Crystal  Space group  System  measured  Functional  Remark  Result
zinc blende GaN (110)  -  9.6 Å film  GaN (P63mc): ionisation energy 7.5 eV (p-type; sum of electron affinity and band gap)  DFT-PBEsol  -  ionization energy 5.85 eV
C-type La2O3  -  -  La2O3 (P-3m1): formation enthalpy -1794.1 kJ/mol (298 K)  SevenNet-l3i5 (machine-learned potential)  -  E_form -3.47 eV per atom
orthorhombic PdGe  -  neutral B in an interstitial position (B_{i}), 32-atom cell, Ge-rich  -  MACE-MPA-0 (machine-learned potential)  -  formation enthalpy 2.02 eV
monoclinic WSSe  No. 6  two-dimensional (2D) nanosheet, 4 layers  WSSe (P3m1): optical gap 1.89 eV (film, 1 layer, 4 K, reflectance contrast and photoluminescence)  DFT-PBE  -  calculated bandgap 0.57 eV
orthorhombic CsCNS (100)  No. 62  7.9 Å film  -  PBE0@PBE  -  conduction band minimum below the vacuum level 0.75 eV
trigonal Zr3Se4Te2  No. 156  neutral missing Te atom (V_{Te}) (site 1 of 2), 36-atom cell  -  rVV10  -  mean outward relaxation of the nearest neighbours around the defect 0.068 Å; maximum host-atom displacement 0.076 Å
PtCoCu6  P4/mmm  -  -  EAM (force field)  -  atomic volume 11.7 A^3/atom
monoclinic CoFe (001)  No. 13  3.4 Å film  -  DFT-PBEsol  -  surface energy γ 2.84 J/m²
GeNiSi  -  thin (110)-oriented layer, about 8 Å thick  -  DFT-PBEsol  -  electronic density of states near the Fermi level (within about 0.2 eV) 0.284 states/eV per atom
monoclinic Mo2CoS4 (100)  No. 12  5.5 Å film  -  DFT-PBEsol  -  ⟨dNN⟩ 2.187 Å; geometric slab thickness excluding atomic radii 4.615 Å; minimum nearest-neighbour distance 2.169 Å
NiSi2P3  Imm2  (010) surface, 11.1 Å film  -  DFT-PBEsol  -  workfunction 5.55 eV
ZnIn2S4  -  neutral missing Zn atom (V_{Zn}) in a sheet, 28-atom cell  -  DFT (LDA)  doubtful  workfunction 7.06 eV
Cd3SSeTe  P3m1  (11-20) surface, 4.4 Å film  -  PET-MAD-S 1.6+D3(BJ) (machine-learned potential)  -  surface energy γ 0.37 J/m²
trigonal TiGe3O8  No. 156  -  -  DFT-PBEsol  doubtful: the cell and its end members may not have kept one structure  mixing enthalpy with respect to P63/mmc TiO2 and P63/mmc GeO2 -24.12 meV/atom
orthorhombic Al5P4As (100)  No. 44  7.8 Å film  -  DFT-PBEsol  -  ionization energy 5.70 eV
fcc Pd  -  -  -  DFT-r2SCAN  doubtful  electronic density of states near the Fermi level (within about 0.4 eV) 1.604 states/eV per atom
orthorhombic SnSi2 (010)  No. 44  18.6 Å film, hydrogen-capped  -  DFT-PBE  -  ionization energy 4.45 eV
Ga2AlAs2Sb  P3m1  (11-20) surface, 8.2 Å film  -  DFT-PBEsol  -  conduction band minimum below the vacuum level 4.13 eV
tetragonal Au (100)  No. 139  5.1 Å film  Au (fcc, Fm-3m): work function 5.22 eV (single crystal, (100) face)  RPBE  -  workfunction 4.65 eV
orthorhombic Hf2ZrTiO8  No. 21  -  -  DFT-r2SCAN  -  atomic volume 13.4 A^3/atom
trigonal InBSb2  No. 156  -  -  PET-MAD-S 1.6 (machine-learned potential)  -  atomic volume 25.5 A^3/atom
HfTiS2Se2  -  Cl substituting for S in a sheet, 1 in 12  -  DFT-PBEsol  -  substitution energy -0.63 eV
YScO3  P3m1  (11-20) surface, 3.5 Å film  -  MACE-MPA-0 (machine-learned potential)  -  surface energy γ 1.07 J/m²
rhombohedral GaAl4Sb5  No. 160  -  -  DFT-r2SCAN  -  a-axis length 4.363 Å; c lattice constant 53.41 Å; theoretical density 4.450 g/cm3; ⟨dNN⟩ 2.669 Å; minimum nearest-neighbour distance 2.658 Å